DFT results

LaPb₂TaO₆ (C2/m), biaxial ε_∥ = +2.4%, (001) plane by DFT (r2SCAN) -> volume 15.7 Å³ per atom
Ga₃AlPAs₃ (Cm) by DFT-PBE -> volume 22.9 Å³ per atom
WZrSe₄ (P-6m2) by optB88-vdW -> volume 23.6 Å³ per atom
Heusler Ni₂MgIn (Fm-3m) by MACE-MPA-0 (machine-learned potential) -> volume 14.8 Å³ per atom
Cd₂AsI (P3m1) by DFT-PBEsol (remark: doubtful) -> volume 28.2 Å³ per atom
bcc Fe (Im-3m) by LAK -> volume 12.6 Å³ per atom; vs measured: volume 11.76 Å³/atom (298 K, diffraction)
HfRu2TiO8 (Pm), at 8 GPa by MACE-MPA-0 (machine-learned potential) -> volume 11.0 Å³ per atom
GaInAsBi (R3m) by PET-MAD-S 1.6 (machine-learned potential) -> volume 30.1 Å³ per atom
Hf₂NbN₃ (P-3m1) by DFT-PBE -> volume 11.4 Å³ per atom
B₃NPAs (Cm), under 5 GPa pressure by MACE-MPA-0 (machine-learned potential) -> volume 10.4 Å³ per atom
Lu₂Mn₂O₇ (Fd-3m) by DFT-PBEsol -> volume 10.6 Å³ per atom
Ti₂NbVSi₈ (Pmm2) by DFT-PBE -> volume 14.2 Å³ per atom